Crystal	Space group	Case	Theory	Remark	Result	observed
NbWMo2S8 (niobium tungsten molybdenum sulfide)	P1, triclinic	neutral vacant S site (Va_S) (site 6 of 8), 24-atom cell	DFT (LDA)	-	density of states within about 0.4 eV of the Fermi level 0.244 states/eV per atom	-
6R-tantalum(IV) sulfide	R3m, rhombohedral	-	PBE+D3(BJ)	-	volume 18.4 Å³/atom	TaS2 (Fmm2): volume 35.06 Å³/atom (diffraction)
CuPt-ordered In0.5Ga0.5As(11-20)	-	10.4 Å film	DFT-PBEsol	-	surface energy 0.56 J/m2	-
Sr2TiSnO6 (strontium titanium tin oxide)	I4/m, tetragonal	(100)-oriented surface, 8.5 Å film	DFT-PBE	-	ionization energy 6.10 eV	-
gamma-nickel	-	-	DFT-PBEsol	-	net magnetic moment 0.60 μB/atom	saturation moment per atom 0.61 μB (fcc)
Cu2ZrWO6 (copper zirconium tungsten oxide)	R-3, rhombohedral	-	DFT-PBEsol	doubtful	hole mass (harmonic mean over directions) 2.932 m_e	-
AlIn5As6 (aluminum indium arsenide)	Cm, monoclinic	(010)-oriented surface, 12.8 Å film	DFT-PBE	-	electron affinity 3.98 eV	-
ordered W0.25Mo0.75S1.5Se0.5	Pmm2, orthorhombic	substitutional Bi impurity at the Se site (Bi_Se), 1 in 4	r2SCAN+D3(BJ)	-	net spin moment of the cell 1 μB; largest spin moment on one atom 0.158 μB	-
WMoN (tungsten molybdenum nitride)	I4_1md, tetragonal	(110)-oriented surface, 6.0 Å film	DFT-PBEsol	-	density of states within about 0.2 eV of the Fermi level 0.808 states/eV per atom	-
intermetallic Al3Co	-	(111)-oriented film, about 11 Å thick, with Ag for the outermost Al	DFT (LDA)	-	work function 5.13 eV	-
delafossite copper indium oxide	R-3m, rhombohedral	substitutional Sn impurity at the In site (Sn_In), 1 in 7	DFT-PBEsol	doubtful: it includes the strain energy of another functional's geometry	substitution energy 0.45 eV	-
CdI2-type hafnium disulphide	-	2D form, 3 layers	HSE06@PBE	-	calculated smallest direct gap 2.975 eV	-
MoSeTe	P-6m2	neutral Se vacancy, 24-atom cell, from the pure elements	rev-vdW-DF2	-	formation energy 3.42 eV	-
Nb2Cr2CN	P4mm, tetragonal	-	MACE-MPA-0 (machine-learned potential)	-	formation energy -0.57 eV/atom	-
Hg2ZnS2Se	P3m1, trigonal	-	PET-OMat-S+D3(BJ) (machine-learned potential)	-	formation energy -0.34 eV/atom	-
NbSiC2	Cm, monoclinic	-	MACE-MPA-0 (machine-learned potential)	-	shear modulus (Hill average) 57.96 GPa; Young's modulus (Hill average) 154.0 GPa; highest zone-centre vibration of the computed cell 564.2 cm⁻¹	-